Computed values

K2ZrF6 (C2/c), O substituting for F (5-fold site), 1 in 24 / HSE06 hybrid DFT / unit-cell parameter a: 6.614 Å / b-axis length: 11.57 Å / c: 7.003 Å / mean distance between the dopant and the closest atom: 2.088 Å / volume change per atom: 0.554 %
tetragonal Fe2GaSi (P4/mmm, tetragonal), zinc dopant on a silicon site, 1 out of 8 / r2SCAN meta-GGA (remark: doubtful: the cells may be in different spin or electronic states, so their differences needn't come from the stated change) / unit-cell parameter a: 2.791 Å / c: 5.708 Å / mean distance between the dopant and its 8 nearest neighbours: 2.410 Å / volume change per atom: 2.277 %
rhombohedral Cd2HgO3 (R-3m, rhombohedral) / GGA-PBEsol / unit-cell parameter a: 3.410 Å / c: 26.69 Å / density ρ: 8.775 g/cc / average nearest-neighbor distance ⟨d_NN⟩: 2.142 Å / mean Cd–neighbor distance (6 nearest neighbors): 2.327 Å
tetragonal Ta3W4 (I4/mmm, tetragonal) / r2SCAN meta-GGA / unit-cell parameter a: 3.205 Å / c: 22.74 Å / density ρ: 18.18 g/cc / average nearest-neighbor distance ⟨d_NN⟩: 2.764 Å / minimum nearest-neighbour distance: 2.737 Å
L10 NiPt (P4/mmm), Zn substituting for Ni, 1 in 16 / r2SCAN meta-GGA / unit-cell parameter a: 2.716 Å / c: 3.575 Å / mean distance between the dopant and its 12 nearest neighbours: 2.673 Å / volume change per atom: 0.500 %
Au2CuSn (R3m) / r2SCAN meta-GGA / unit-cell parameter a: 4.367 Å / c: 13.75 Å
orthorhombic Mg2Rh (Cmcm, orthorhombic) / r2SCAN meta-GGA / unit-cell parameter a: 3.206 Å / b-axis length: 13.60 Å / c: 4.484 Å
Ga3B4P7 (I-4m2), Sn substituting for B (site 1 of 2), 12.5% Sn / r2SCAN meta-GGA / unit-cell parameter a: 3.522 Å / c: 35.95 Å / mean distance between the dopant and its 4 nearest neighbours: 2.455 Å / volume change per atom: 5.855 %
tetragonal Co2AuS4 (I4_1/amd, tetragonal), copper dopant on a gold site, 1 out of 4 / r2SCAN meta-GGA / unit-cell parameter a: 6.790 Å / c: 9.623 Å / mean distance between the dopant and its 4 nearest neighbours: 2.272 Å / volume change per atom: -1.677 %
tetragonal Ca5Mg (P4/mmm, tetragonal) / r2SCAN meta-GGA / unit-cell parameter a: 4.013 Å / c: 14.66 Å
hexagonal Mg3FeAl9Si5 (P-62m, hexagonal), zinc dopant on an aluminum site (3-fold site), 1 out of 18 / r2SCAN meta-GGA / unit-cell parameter a: 6.590 Å / c: 7.837 Å / mean distance between the dopant and its 3 nearest neighbours: 2.507 Å / volume change per atom: 0.061 %
CuGePS (R3m) / r2SCAN meta-GGA / unit-cell parameter a: 3.747 Å / c: 18.46 Å / density ρ: 4.420 g/cc / average nearest-neighbor distance ⟨d_NN⟩: 2.215 Å / mean Cu–neighbor distance (4 nearest neighbors): 2.268 Å
tetragonal ordered Mg0.8Zn0.2Ag (P4/mmm, tetragonal) / r2SCAN meta-GGA / unit-cell parameter a: 3.284 Å / c: 16.19 Å / density ρ: 6.673 g/cc / average nearest-neighbor distance ⟨d_NN⟩: 2.820 Å / minimum nearest-neighbour distance: 2.747 Å
monoclinic SrYZn2Ga2 (C2/m, monoclinic), tantalum dopant on a strontium site, 1 out of 4 / r2SCAN meta-GGA / unit-cell parameter a: 7.783 Å / b-axis length: 4.362 Å / c: 7.282 Å / mean distance between the dopant and its 14 nearest neighbours: 3.147 Å / volume change per atom: -7.913 %
monoclinic Cu3Ga3Se2Te4 (C2, monoclinic), cadmium dopant on a copper site (site 1 of 3), 1 out of 6 / r2SCAN meta-GGA / unit-cell parameter a: 36.24 Å / b-axis length: 5.966 Å / c: 5.955 Å / mean distance between the dopant and its 4 nearest neighbours: 2.740 Å / volume change per atom: 4.265 %
monoclinic Hg3BiI3 (Pm, monoclinic) / r2SCAN meta-GGA / unit-cell parameter a: 7.510 Å / b-axis length: 5.138 Å / c: 7.574 Å / density ρ: 6.927 g/cc / average nearest-neighbor distance ⟨d_NN⟩: 2.852 Å / conventional-cell β: 102.2 °
trigonal GdCuCd (P31m, trigonal), zinc dopant on a copper site (6-fold site), 1 out of 9 / GGA-PBEsol / unit-cell parameter a: 7.347 Å / c: 3.956 Å / mean distance between the dopant and its 6 nearest neighbours: 2.721 Å / volume change per atom: 0.646 %
rhombohedral K3YCl6 (R-3, rhombohedral), fluorine dopant on a chlorine site, 1 out of 18 / GGA-PBEsol / unit-cell parameter a: 7.671 Å / c: 18.15 Å / mean distance between the dopant and the closest atom: 2.099 Å / volume change per atom: -3.427 %
Ir2Si (Pnma), Cu substituting for Si, 25% Cu / r2SCAN meta-GGA / unit-cell parameter a: 5.253 Å / b-axis length: 4.009 Å / c: 7.636 Å / mean distance between the dopant and its 7 nearest neighbours: 2.544 Å / volume change per atom: -0.353 %
tetragonal YbAu2 (I4/mmm, tetragonal) / r2SCAN meta-GGA / unit-cell parameter a: 3.714 Å / c: 9.062 Å [experiment: a = 3.633, c = 8.883 Å (diffraction)]
hexagonal Co13Pt3 (P-6m2, hexagonal), gallium dopant on a platinum site (site 1 of 2), 1 out of 9 / GGA-PBEsol / unit-cell parameter a: 5.067 Å / c: 8.168 Å / mean distance between the dopant and its 12 nearest neighbours: 2.545 Å / volume change per atom: -0.520 %
orthorhombic CaGe2O5, sodium dopant on a calcium site, 1 out of 4 / r2SCAN meta-GGA / unit-cell parameter a: 7.353 Å / b-axis length: 8.264 Å / c: 5.721 Å / mean distance between the dopant and its 8 nearest neighbours: 2.473 Å / volume change per atom: 0.149 %
monoclinic In3Al2N3As2 (Cm, monoclinic) / r2SCAN meta-GGA / unit-cell parameter a: 12.29 Å / b-axis length: 3.653 Å / c: 9.218 Å
tetragonal MgLaSi2 (I4_1/amd, tetragonal), hafnium dopant on a lanthanum site, 1 out of 8 / GGA-PBEsol / unit-cell parameter a: 4.237 Å / c: 36.62 Å / mean distance between the dopant and its 14 nearest neighbours: 3.279 Å / volume change per atom: -2.164 %